Calculated properties

| formula | symmetry | system | theory | remark | result | measured |
|---|---|---|---|---|---|---|
| HfZrS3Se | P3m1 | -1% uniaxial strain parallel to [0001] | MACE-MPA-0+D3(BJ) (machine-learned potential) | - | lowest optical phonon frequency at Γ (imaginary shown as negative) 24.29 cm^-1 | - |
| ScBN2 | Pna21 | - | B3LYP | - | computed E_g 3.42 eV | - |
| AuCuSnBi | P2/m | +1.6% uniaxial strain along [010], other dimensions held | MACE-MPA-0 (machine-learned potential) | - | strain energy 1.549 meV atom⁻¹; uniaxial normal stress (compression negative) 1.333 GPa | - |
| WZ gallium(III) arsenide | - | -0.8% uniaxial strain parallel to [1-100] | PBEsol | without LO-TO splitting | ω_max(Γ) 270 cm^-1 | GaAs (P63mc): highest zone-centre phonon = 267 cm⁻¹ (nanostructure, Raman scattering at room temperature) |